Computed values

When BaFeAsH (space group P4/nmm) is calculated with r2SCAN, the largest atomic moment is 2.98 μB, the magnetisation is 0.00 T and the lead of parallel spins over the best other order is -347.3 meV per magnetic atom.

We ran r2SCAN+U on tetragonal TiCoSb₂O₆ (space group I-42d) and found that its largest atomic moment is 2.55 μB, its magnetisation is 0.00 T and its lead of parallel spins over the best other order is -7 meV per magnetic atom.

We ran r2SCAN on tetragonal Al₂CoSr₂O₇ (space group P-42₁m) and found that its largest atomic moment is 3.02 μB, its magnetisation is 0.00 T and its lead of parallel spins over the best other order is -28 meV per magnetic atom.

We ran r2SCAN+U on La2MnGeO6 (space group Pn-3) and found that its largest atomic moment is 4.14 μB, its magnetisation is 0.00 T and its lead of parallel spins over the best other order is -16 meV per magnetic atom.

We ran r2SCAN+U on Mg2CrF6 (space group P2/m) and found that its largest atomic moment is 2.84 μB, its magnetisation is 0.00 T and its lead of parallel spins over the best other order is -174 meV per magnetic atom.

When orthorhombic SnCrAgS₄ (space group Imma) is calculated with r2SCAN, the largest atomic moment is 2.77 μB, the magnetisation is 0.00 T and the lead of parallel spins over the best other order is -17 meV per magnetic atom.

When orthorhombic OsF₄ (space group Fdd2) is calculated with r2SCAN+rVV10 (remark: the magnetic order is undecided), the largest atomic moment is 0.92 μB, the magnetisation is 0.37 T and the lead of parallel spins over the best other order is 0.0 meV per magnetic atom.

We ran r2SCANh on Co2F7 (space group P1) and found that its largest atomic moment is 2.95 μB, its magnetisation is 0.00 T and its lead of parallel spins over the best other order is 0.0 meV per magnetic atom.

When monoclinic CrFeO₃F₃ (space group C2/m) is calculated with PBE, the largest atomic moment is 3.71 μB, the magnetisation is 0.00 T and the lead of parallel spins over the best other order is -246 meV per magnetic atom.

When triclinic Mn₂NiLiF₇ (space group P-1) is calculated with r2SCAN+U, the largest atomic moment is 4.21 μB, the magnetisation is 0.72 T and the lead of parallel spins over the best other order is -17 meV per magnetic atom.

We ran r2SCAN on tetragonal Sn₂Mn₄La (space group P4₂/mnm) and found that its largest atomic moment is 4.02 μB, its magnetisation is 0.00 T, its size of the spin polarisation at Fermi level is 0.0 % and its lead of parallel spins over the best other order is -121 meV per magnetic atom.

When LuMnNi3Rh (space group R3m) is calculated with r2SCAN, the largest atomic moment is 4.17 μB, the magnetisation is 0.85 T, the size of the spin polarisation at Fermi level is 40 % and the lead of parallel spins over the best other order is 18 meV per magnetic atom.

We ran r2SCAN on tetragonal NiCuCl₄ (space group I-4) and found that its largest atomic moment is 1.66 μB, its magnetisation is 0.24 T and its lead of parallel spins over the best other order is 19.6 meV per magnetic atom.

Experimentally, Co4LuB (P6/mmm) has a saturation moment per atom of 0.357 μB. We ran r2SCAN on hexagonal Co₄LuB (space group P6/mmm) and found that its largest atomic moment is 1.96 μB, its magnetisation is 0.78 T, its size of the spin polarisation at Fermi level is 53 % and its lead of parallel spins over the best other order is 4 meV per magnetic atom.

We ran r2SCANh on cubic Ag₆SrO₈ (space group Fm-3m) and found that its largest atomic moment is 0.05 μB and its magnetisation is 0.03 T.

We ran r2SCAN on trigonal CuLiO₂ (space group P3m1) and found that its largest atomic moment is 1.01 μB, its magnetisation is 0.00 T and its lead of parallel spins over the best other order is -10.2 meV per magnetic atom.

When monoclinic Cr₅Lu₇O₁₈ (space group P2₁/c) is calculated with r2SCAN+U (remark: the magnetic order is undecided), the largest atomic moment is 2.40 μB, the magnetisation is 0.11 T and the lead of parallel spins over the best other order is -13 meV per magnetic atom.

When tetragonal AlMnLiSb₂ (space group P-4m2) is calculated with r2SCAN, the largest atomic moment is 4.11 μB, the magnetisation is 0.00 T and the lead of parallel spins over the best other order is -196 meV per magnetic atom.

When ZnFeVO4 (space group Imma) is calculated with r2SCAN+U, the largest atomic moment is 3.98 μB, the magnetisation is 0.47 T and the lead of parallel spins over the best other order is -67 meV per magnetic atom.

We ran r2SCAN on orthorhombic GaMnAg₂Te₄ (space group P222₁) and found that its largest atomic moment is 4.17 μB, its magnetisation is 0.19 T, its size of the spin polarisation at Fermi level is 100 % and its lead of parallel spins over the best other order is 13 meV per magnetic atom.

In the lab, RbFeSe2 (C2/c) shows an ordered moment of 2.66 μB (for Fe, by neutron diffraction). When RbFeSe2 (space group C2/c) is calculated with r2SCAN, the largest atomic moment is 3.36 μB, the magnetisation is 0.00 T and the lead of parallel spins over the best other order is -546 meV per magnetic atom.

We ran r2SCAN on NiPd2O4 (space group Fd-3m) and found that its largest atomic moment is 1.46 μB, its magnetisation is 0.00 T and its size of the spin polarisation at Fermi level is 99 %.

When rhombohedral Eu₃BO₇P (space group R3m) is calculated with r2SCAN+rVV10 (remark: the magnetic order is undecided), the largest atomic moment is 6.76 μB, the magnetisation is 1.55 T, the size of the spin polarisation at Fermi level is 100 % and the lead of parallel spins over the best other order is 4 meV per magnetic atom.

When cubic CoNi₆LiO₈ (space group Fm-3m) is calculated with r2SCAN+U, the largest atomic moment is 1.65 μB, the magnetisation is 0.00 T and the lead of parallel spins over the best other order is -115.8 meV per magnetic atom.

When Mn3SeS2 (space group Immm) is calculated with HSE06, the largest atomic moment is 4.45 μB, the magnetisation is 0.00 T and the lead of parallel spins over the best other order is -69 meV per magnetic atom.

When monoclinic ordered W₀.₅Mo₀.₅Cl₃ (space group P2/c) is calculated with r2SCAN+U+rVV10, the largest atomic moment is 2.13 μB, the magnetisation is 0.00 T and the lead of parallel spins over the best other order is -28 meV per magnetic atom.

We ran HSE06 on tetragonal Ga₂EuH₈ (space group I-4) and found that its largest atomic moment is 6.75 μB, its magnetisation is 0.56 T and its lead of parallel spins over the best other order is 0.0 meV per magnetic atom.

When monoclinic Fe₂NiCl₈ (space group C2/m) is calculated with r2SCAN+U, the largest atomic moment is 4.03 μB, the magnetisation is 0.00 T and the lead of parallel spins over the best other order is -9 meV per magnetic atom.

When NaLi2Fe3O6 (space group C2/m) is calculated with r2SCAN, the largest atomic moment is 3.86 μB, the magnetisation is 0.00 T and the lead of parallel spins over the best other order is -146 meV per magnetic atom.

When GdPt5 (space group P6/mmm) is calculated with r2SCAN, the largest atomic moment is 7.02 μB, the magnetisation is 0.75 T, the size of the spin polarisation at Fermi level is 3 % and the lead of parallel spins over the best other order is 1 meV per magnetic atom.

When orthorhombic MnSr₄O₅ (space group Pmmm) is calculated with r2SCAN, the largest atomic moment is 2.60 μB, the magnetisation is 0.00 T, the size of the spin polarisation at Fermi level is 0.0 % and the lead of parallel spins over the best other order is -10 meV per magnetic atom.

When BaSrFe4O8 (space group P21) is calculated with r2SCAN, the largest atomic moment is 3.50 μB, the magnetisation is 0.00 T and the lead of parallel spins over the best other order is -431 meV per magnetic atom.